r2SCAN meta-GGA predicts that Cu2CdTiS2Se2 (Fmm2, No. 42) (lattice parameters set to Cu2ZnTiS2Se2 values) (remark: without LO-TO splitting) has a maximum zone-center phonon frequency (no LO-TO splitting) of 429 1/cm.
vdW-DF-cx gives copper silver sulfide (P6_3/mmc, No. 194) (remark: doubtful: it relaxed to a cell whose proportions differ from the given one's by over 8%; without LO-TO splitting) a maximum zone-center phonon frequency (no LO-TO splitting) of 242 1/cm.
GGA-PBEsol predicts that TiNbC2 (R3m, No. 160) (remark: without LO-TO splitting) has a maximum zone-center phonon frequency (no LO-TO splitting) of 711 1/cm.
GGA-PBEsol gives MgAg4Sn (F-43m) (on the lattice of MgCu4Sn) (remark: without LO-TO splitting) a maximum zone-center phonon frequency (no LO-TO splitting) of 472 1/cm.
HSE06 hybrid DFT predicts that AlB2-type hafnium diboride (P6/mmm, No. 191) (+2.25% biaxial strain in (10-10), no Poisson relaxation) (remark: without LO-TO splitting) has a maximum zone-center phonon frequency (no LO-TO splitting) of 817 1/cm.
PET-MAD-S 1.6 (machine-learned potential) predicts that CsLiZrBr4Cl2 (C2, No. 5) (remark: without LO-TO splitting) has a maximum zone-center phonon frequency (no LO-TO splitting) of 312 1/cm.
r2SCAN meta-GGA gives CdBiS2Br (C2/m, No. 12) (remark: without LO-TO splitting) a maximum zone-center phonon frequency (no LO-TO splitting) of 303 1/cm.
GGA-PBEsol gives La2Se3 (P-3m1) (remark: without LO-TO splitting) a maximum zone-center phonon frequency (no LO-TO splitting) of 175 1/cm.
GGA-PBEsol gives Ta3W6Ti2Nb (Immm) (remark: without LO-TO splitting) a maximum zone-center phonon frequency (no LO-TO splitting) of 280 1/cm.
rVV10 predicts that TiMo3S4Te4 (P3m1, No. 156) (+1% strain along [11-20], no Poisson relaxation) (remark: without LO-TO splitting) has a maximum zone-center phonon frequency (no LO-TO splitting) of 397 1/cm.
GGA-PBEsol gives CuInTe2 (I-42d) (remark: without LO-TO splitting) a maximum zone-center phonon frequency (no LO-TO splitting) of 180 1/cm.
PET-MAD-S 1.6 (machine-learned potential) gives AgZnSn (P6_3mc, No. 186) (remark: without LO-TO splitting) a maximum zone-center phonon frequency (no LO-TO splitting) of 173 1/cm.
MACE-MPA-0 (machine-learned potential) predicts that Na2AgAsS4 (I-4, No. 82) (remark: without LO-TO splitting) has a maximum zone-center phonon frequency (no LO-TO splitting) of 354 1/cm.
GGA-PBEsol predicts that LaPtCu2 (R3m) (on the lattice of LaNiCu2) (remark: without LO-TO splitting) has a maximum zone-center phonon frequency (no LO-TO splitting) of 264 1/cm.
r2SCAN meta-GGA predicts that BaLa2ZnTe5 (I4/mcm) (remark: without LO-TO splitting) has a maximum zone-center phonon frequency (no LO-TO splitting) of 210 1/cm.
r2SCAN+D3(BJ)-ATM gives silver thioaluminate (P-4m2, No. 115) (remark: without LO-TO splitting) a maximum zone-center phonon frequency (no LO-TO splitting) of 474 1/cm.
r2SCAN meta-GGA predicts that high-pressure clinoenstatite (magnesium metasilicate) (C2/c, No. 15) (under 2 GPa pressure) (remark: without LO-TO splitting) has a maximum zone-center phonon frequency (no LO-TO splitting) of 1083 1/cm. Experimentally, MgSiO3 (R-3) at ambient pressure has a highest zone-centre phonon of 802 cm⁻¹ (powder, 293 K, Raman spectroscopy).
SevenNet-l3i5 (machine-learned potential) gives nickel monoaluminide (P2_13, No. 198) (remark: without LO-TO splitting) a maximum zone-center phonon frequency (no LO-TO splitting) of 376 1/cm.
MACE-MPA-0 (machine-learned potential) predicts that WGe (P2_13, No. 198) (remark: without LO-TO splitting) has a maximum zone-center phonon frequency (no LO-TO splitting) of 244 1/cm.
MACE-MPA-0 (machine-learned potential) predicts that FeMnNi (I4mm) (on the lattice of FePdNi) (remark: without LO-TO splitting) has a maximum zone-center phonon frequency (no LO-TO splitting) of 189 1/cm.
DFT-LDA predicts that TiRhCu2 (I4/mmm, No. 139) (remark: doubtful: differences from other cells or methods may come from unequal k-meshes, smearings or other settings; without LO-TO splitting) has a maximum zone-center phonon frequency (no LO-TO splitting) of 272 1/cm.
PET-MAD-S 1.6 (machine-learned potential) gives CsClF2 (R-3m, No. 166) (remark: without LO-TO splitting) a maximum zone-center phonon frequency (no LO-TO splitting) of 446 1/cm.
PET-OMAD-S (machine-learned potential) gives SrPtSb2 (Cmmm, No. 65) (remark: without LO-TO splitting) a maximum zone-center phonon frequency (no LO-TO splitting) of 186 1/cm.
PET-OMat-S (machine-learned potential) predicts that LaPtTe (P-6m2, No. 187) (remark: without LO-TO splitting) has a maximum zone-center phonon frequency (no LO-TO splitting) of 169 1/cm.